| formula | space group | system | theory | remark | result | measured |
|---|---|---|---|---|---|---|
| Cu2Te2O5Cl2 | P-4 | - | r2SCAN meta-GGA | not the ground state | length of lattice vector a 7.693 Å; unit-cell edge length c 6.323 Å | a = 7.621, c = 6.32 Å (diffraction) |
| Ga3Al2P2As3 | Cm | Zn substituting for Al (site 2 of 2), 1 in 6 | r2SCAN meta-GGA | - | length of lattice vector a 13.11 Å; b lattice parameter 3.931 Å; unit-cell edge length c 9.670 Å; average bond length at the dopant site (4 nearest neighbors) 2.414 Å; ΔV_atom/V_atom -0.261 % | - |
| trigonal InBP2 | No. 156 | Fe(In) center (site 1 of 2), 1 in 8 | r2SCAN meta-GGA | - | length of lattice vector a 3.532 Å; average bond length at the dopant site (4 nearest neighbors) 2.094 Å; ΔV_atom/V_atom -5.823 % | - |
| Zr3TiN | R-3m | Hf substituting for Ti, 1 in 7 | r2SCAN meta-GGA | - | length of lattice vector a 6.368 Å; unit-cell edge length c 7.803 Å; average bond length at the dopant site (12 nearest neighbors) 3.206 Å; ΔV_atom/V_atom 0.511 % | - |
| rhombohedral PtCu3Al | No. 160 | - | r2SCAN meta-GGA | - | length of lattice vector a 2.696 Å; unit-cell edge length c 31.13 Å | - |
| monoclinic La4SnSbSe2 | No. 10 | - | r2SCAN meta-GGA | - | length of lattice vector a 7.743 Å; b lattice parameter 4.517 Å; unit-cell edge length c 7.826 Å | - |
| monoclinic PbCd4S3Se2 | No. 12 | - | r2SCAN meta-GGA | - | length of lattice vector a 13.26 Å; b lattice parameter 3.981 Å; unit-cell edge length c 9.806 Å | - |
| SnGe5 | P1 | Si substituting for Sn (site 2 of 2), 1 in 6 | r2SCAN meta-GGA | - | length of lattice vector a 4.096 Å; b lattice parameter 8.197 Å; unit-cell edge length c 9.164 Å; average bond length at the dopant site (4 nearest neighbors) 2.425 Å; ΔV_atom/V_atom -1.747 % | - |